Q: What does TPSS give for BaPtSb [P6̄m2] (remark: doubtful)?
A: The average electron speed at the Fermi level is 4.399 10⁵ m/s.

Q: What does PBEsol give for PbCuTe₂ [P4/mmm] (remark: doubtful)?
A: The average electron speed at the Fermi level is 5.497 10⁵ m/s.

Q: What does LAK give for PdCoOS [R3m]?
A: The average electron speed at the Fermi level is 5.216 10⁵ m/s.

Q: What does RPBE give for InGaAs₂ [R3̄m] (remark: doubtful)?
A: The average electron speed at the Fermi level is 7.611 10⁵ m/s.

Q: What does PBE give for L21 Co₂FeAl?
A: The average electron speed at the Fermi level is 6.424 10⁵ m/s, the maximum atom-resolved spin moment is 2.741 μ_B, the isotropically averaged Drude plasma energy is 5.268 eV and the (ρλ)_avg over directions is 13.23 10⁻¹⁶ Ω m².
As measured, CoFe0.5Al0.5 (Pm-3m) has an ordered moment of 2.68 μB (film, 10 nm, for Fe, 300 K, XMCD sum rules).

Task: estimate the LAK result for HfMo [P6̄m2] (remark: doubtful).
Answer: average electron speed at the Fermi level 3.131 10⁵ m/s

Task: estimate the WC result for AuAg [P6̄m2].
Answer: average electron speed at the Fermi level 12.76 10⁵ m/s and relative energy E_rel vs. the CuPt-type polymorph 9.32 meV/atom

Task: estimate the LDA result for TaTiN₂ [P4/mmm].
Answer: average electron speed at the Fermi level 9.012 10⁵ m/s

Q: What does LDA+SOC give for ZrS₂ [Fm3̄m]?
A: The average electron speed at the Fermi level is 3.217 10⁵ m/s.

Q: What does LAK give for Zr₂PO [R3̄m] (at 7.5 GPa)?
A: The average electron speed at the Fermi level is 5.757 10⁵ m/s.

Q: What does LDA give for Cu3Au-type PtNi₃ (at 8 GPa) (remark: doubtful)?
A: The average electron speed at the Fermi level is 2.221 10⁵ m/s.

Q: What does r2SCAN give for hcp Zn (+2% uniaxial strain along [0001]) (remark: doubtful)?
A: The average electron speed at the Fermi level is 14.98 10⁵ m/s and the strain energy Es is 2.550 meV/atom.

Task: estimate the PBE result for In₂NP [P6̄m2].
Answer: average electron speed at the Fermi level 2.245 10⁵ m/s

Task: estimate the rSCAN result for L12 Ni₃Si.
Answer: average electron speed at the Fermi level 1.702 10⁵ m/s

Task: estimate the PBEsol result for rock salt LaSb [Fm3̄m].
Answer: average electron speed at the Fermi level 5.980 10⁵ m/s

Q: What does PBEsol give for Cu₂AlSn [P6̄m2] (on the lattice of Au2AlSn)?
A: The average electron speed at the Fermi level is 10.32 10⁵ m/s.